Q: What does r2SCAN+rVV10 give for the reaction O-H* + HfCl4 → O-HfCl3* + HCl (first ligand exchange) on AlN(10-10), with one OH on each top Al and one H on each top N (0.93 nm² cell) (remark: this method missed its lab check on barriers; a lower path may exist)?
A: The activation energy from the adsorbed state is 1.30 eV and the transition-state energy relative to the separated reactants is -1.14 eV.

Task: estimate the harmonic transition-state theory on r2SCAN+rVV10//rev-vdW-DF2 result for CCCH2O* dissociation to CH2CC* + O* at the (111) surface of copper (remark: the same calculation in rev-vdW-DF2 missed its lab check on barriers).
Answer: log₁₀ of the forward rate constant k_f (s⁻¹) at 200 °C 4.2, log₁₀ of the forward rate constant k_f (s⁻¹) at 300 °C 5.8, log₁₀ of the forward rate constant k_f (s⁻¹) at 400 °C 7.0 and log10 of the backward rate constant in site⁻¹ s⁻¹ at 300 °C and unit coverages 5.8

Q: What does RPBE//rev-vdW-DF2 give for RhO2 (P42/mnm) (remark: not checked against measurements; open d shells are described poorly without a U)?
A: The heat of formation is -0.61 eV atom⁻¹.
As measured, RhO2 (P42/mnm) has a formation enthalpy of -244.9 kJ/mol (powder, 298.15 K, solid-state EMF cell).

Q: What does r2SCAN+rVV10 give for Ti-site-substituted CaTiO3 in the perovskite structure (5 Hf per 8 f.u.) (one quasi-random cell, stress-free, space group P1, pseudocubic axes a ≤ b ≤ c) (remark: this method missed its lab check; the cell is polar, so this may be a frozen ferroelectric's response)?
A: The frequency of the a-polarised soft phonon is 194 cm⁻¹, the frequency of the b-polarised soft phonon is 97 cm⁻¹, the wavenumber of the soft transverse optical phonon polarised along c is 126 cm⁻¹, the relative weight of the soft mode in the phonon part of the permittivity (E ∥ a) is 0.25, the b-axis soft-mode contribution normalized to the b-axis ionic dielectric constant is 0.11 and the relative weight of the soft mode in the phonon part of the permittivity (E ∥ c) is 0.08.

Q: What does r2SCAN give for an O atom (bonded to 4 In at 2.12 to 2.24 Å) in amorphous In-Zn mixed oxide with a molar In-to-Zn ratio of 2:1 (defect-free, quenched sample 2) (remark: such values missed their lab check; a learned potential made the glass)?
A: The ¹⁷O quadrupolar coupling constant C_Q is -1.86 MHz and the asymmetry parameter of the nuclear quadrupole interaction is 0.54.

Task: estimate the rev-vdW-DF2//r2SCAN+rVV10 result for the reaction C6H6N* + H2 → aniline + H* at a full inhibitor layer of aniline (bound by aniline + OH* → C6H6N* + H2O; 4.2 per nm²) on amorphous HfO2 with 6.7 OH per nm² (1.19 nm² cell) (remark: r2SCAN+rVV10 missed its lab check on layers' densities and losses; a lower path may exist; one patch of a glass that a learned potential made).
Answer: activation barrier from the adsorbed state 1.01 eV and transition-state energy relative to the separated reactants 1.00 eV

Q: What does rev-vdW-DF2 give for an ordered monolayer of the phosphonic acid C18H39O3P (R-PO(OH)2 → RPO3H* + H*, R = octadecyl, H* on a surface anion) on pristine anatase TiO2(101) (2.58 molecules per nm², 1 per cell) (remark: not checked against measurements)?
A: The ΔE_rxn per molecule (vs uncoated surface + gas, negative if favourable) is -3.66 eV and the area-normalized reaction energy with respect to the uncoated substrate and the vapor (negative values favorable) is -9.4 eV/nm².

Task: estimate the harmonic transition-state theory on RPBE//rev-vdW-DF2 result for the reaction Ti(N(CH3)2)2(NH2)Cl2* → Ti(N(CH3)2)2(HCl)(NH)Cl* on N/Ti-terminated TiN(100) (remark: only an estimate, as no saddle converged).
Answer: log₁₀ of the forward rate constant k_f (s⁻¹) at 200 °C 0.2, log₁₀ of the forward rate constant k_f (s⁻¹) at 300 °C 2.7, log₁₀ of the forward rate constant k_f (s⁻¹) at 400 °C 4.4 and common logarithm of the rate constant of the back reaction in s⁻¹ at 300 °C 12.3

Task: estimate the ωB97X-D3(BJ) result for gaseous 1,3-C4H6 (name: 1,3-butadiene).
Answer: internuclear distance of the C–H bond 1.086 angstrom, shortest C–C bond length 1.330 angstrom and maximum C-C bond length 1.464 angstrom

Q: What does r2SCAN give for an unsupported (100) film with a thickness of 1.16 nm, made of Ir (No. 225) (6 atomic layers, with 6.7 O atoms/nm² adsorbed in an ordered layer on the top face, 300 K, current along [011], by projection on atomic spheres)?
A: The ballistic conductance fraction on the O adatoms is 3.3 %, the G_layer/G_total (ballistic, layer 1 from the top) is 16.7 %, the G_layer/G_total (ballistic, layer 2 from the top) is 16.2 %, the G_layer/G_total (ballistic, layer 3 from the top) is 15.3 %, the G_layer/G_total (ballistic, layer 4 from the top) is 13.7 % and the G_layer/G_total (ballistic, layer 5 from the top) is 15.4 %.

Task: estimate the r2SCAN result for an In atom (bonded to 5 O; 3.21 Å from the defect) at interstitial H (charge +1; as a hydroxyl; nearest metals Zn at 2.3 Å, Zn at 2.4 Å, Ga at 2.5 Å, Ga at 2.8 Å and In at 3.2 Å) in a-InGaZnO4 obtained at a quenching rate of 270 K ps⁻¹ (remark: such values missed their lab check, which had only other elements; a learned potential made the glass).
Answer: ¹¹⁵In C_Q 367 MHz and asymmetry parameter of the nuclear quadrupole interaction 0.20

Task: estimate the ωB97M-V//ωB97X-D3(BJ) result for the gas-phase dissociative electron attachment e⁻ + GaBr3(NCMe) → GaBr3⁻ + MeCN (NCMe: acetonitrile) (remark: not checked against measurements).
Answer: reaction threshold energy from thermochemistry at 0 K -1.21 eV

Task: estimate the r2SCAN+rVV10 result for polar orthorhombic Hf0.5Zr0.5O2 (space group 29) with cation-site Sc at 6.25% and compensating O vacancies on 1.56% of the O sublattice ((111) film at +3% biaxial strain, one quasi-random Hf15Zr15Sc2O63 cell, uniform polarization reversal with the polar and spacer layers swapping roles).
Answer: average anion displacement relative to the cations 0.444 angstrom and mean effective charge of an anion over its switching displacement -1.94 e

Q: What does rev-vdW-DF2//r2SCAN+rVV10 give for the reaction Sb (adatom) + Si (top layer) → Sb (top layer) + Si (adatom) (an adatom's exchange into the top layer) on clean silicon (001) 2×1 surface under an equibiaxial in-plane strain of −3.0% (2.22 nm² cell) (remark: not checked against measurements)?
A: The reaction energy (negative = exothermic) is -0.15 eV.

Task: estimate the r2SCAN+rVV10 on r2SCAN geometries result for an Rh atom inserted into amorphous HfSiO4 (charge +3, Fermi level at mid-gap, mean over cells' lowest sites) (remark: not checked against measurements; a learned potential made the glass).
Answer: solution energy relative to bulk Rh 4.40 eV and formation energy with μ_Rh set to the energy of an isolated Rh atom -1.39 eV

Task: estimate the rev-vdW-DF2 result for F substituting for one Ti atom at a depth of 3.1 Å in Si/Ti-terminated TiSi(210) (axes b < c < a, F relaxes off the site).
Answer: z(F) − z(top atoms of clean surface) -2.08 angstrom, F off-centering distance 1.47 angstrom, closest fluorine–titanium contact distance 2.04 angstrom, closest fluorine–silicon contact distance 2.39 angstrom, F Bader charge -0.81 e and largest shift in a host atom's position 0.37 angstrom